DFT results

Within rVV10, Sn₅CdSe₆ (space group Cmm2) (+0.5% [010] uniaxial strain) is found to have a lattice constant a of 7.586 Å, a lattice constant b of 22.41 Å, a length of lattice vector c of 4.085 Å, a density of 5.642 g cm⁻³, a nearest-neighbor distance averaged over all atoms of 2.898 Å and a d_min(Cd–first shell) of 2.734 Å.

ordered W₀.₇₅Mo₀.₂₅O₃ (space group Pmm2) was studied in DFT (PBEsol), where its formation energy per atom equals -2.1 eV per atom.

Ga₂InLuO₆ (space group R3) was studied in MACE-MPA-0 (machine-learned potential) (remark: without LO-TO splitting), where its highest-frequency Γ mode without LO–TO splitting equals 614 cm⁻¹.

ZnTi₃ (space group Pmm2) was studied in DFT (PBEsol), where its lattice constant a equals 2.780 Å, its lattice constant b equals 4.657 Å, its length of lattice vector c equals 4.889 Å, its density equals 5.484 g cm⁻³, its nearest-neighbor distance averaged over all atoms equals 2.768 Å and its d_min(Zn–first shell) equals 2.755 Å.

Within PBE+D3(BJ), AuTeI (space group P2₁/c) (-3% (010) biaxial strain) is found to have a theoretical lowest direct bandgap of 0.665 eV. In the lab, unstrained AuTeI (P21/c) shows an optical gap of 0.9 eV (approximate value, spectral reflectance).

Within DFT (PBEsol), Ni₄Co₂FeMn (space group Pmm2) (+1% [100] uniaxial strain) is found to have a magnetic moment of 1.4 Bohr magnetons per atom.

ordered InAs₀.₅Sb₀.₅ (space group Pmn2₁) was studied in DFT (r2SCAN) (remark: without LO-TO splitting), where its highest-frequency Γ mode without LO–TO splitting equals 212 cm⁻¹.

CuH₂OCl (space group Cmcm) was studied in hybrid DFT (HSE06), where its theoretical electronic band gap equals 2.9 eV.

Within DFT (PBEsol), FeTi₄S₈ (space group F-43m) is found to have a density of 3.557 g cm⁻³, a nearest-neighbor distance averaged over all atoms of 2.312 Å, a lattice constant a of 9.798 Å and an avg. NN distance at the Ti site (6 neighbors) of 2.425 Å.

ordered CdSe₀.₇₅Te₀.₂₅ (space group P3m1) was studied in hybrid DFT (HSE06), where its theoretical lowest direct bandgap equals 1.060 eV.

ordered CdSe₀.₅S₀.₅ (space group P-4m2) (+1% [100] uniaxial strain) was studied in DFT (PBEsol), where its theoretical lowest direct bandgap equals 0.672 eV.

Within rev-vdW-DF2+U, TiCoY₂O₆ (space group Fm-3m) is found to have a magnetic moment of 0.1 Bohr magnetons per atom.

Ni₃HgCs₄F₁₂ (space group R-3m) was studied in PET-OMat-S (machine-learned potential), where its c44 equals 13.06 GPa, its Poisson's ratio from the Hill-averaged bulk and shear moduli equals 0.333, its speed of sound (longitudinal, polycrystalline) equals 3.501 km s⁻¹, its vt (polycrystal) equals 1.753 km s⁻¹ and its elastic-constant Debye temperature TD equals 224.0 K.

AlGa₅P₆ (space group Cm) (-1% (001) biaxial strain) was studied in DFT (PBEsol), where its longest Ga–neighbour distance in the first coordination sphere equals 2.354 Å and its strain perpendicular to the (001) plane equals 0.491 %.

Nb₂O₅ (space group I4/mmm) (under 5 GPa pressure) was studied in SevenNet-l3i5 (machine-learned potential), where its mean atomic volume equals 19 Å³/atom. Measurements on Nb2O5 (C2/c) at ambient pressure find a volume of 11.91 Å³/atom (diffraction).

Ti3NbO8 (space group P2/m) (+3% biaxial strain in the (100) plane) was studied in PW91 (remark: doubtful), where its density of states within about 0.4 eV of the Fermi energy equals 0.388 states/eV per atom.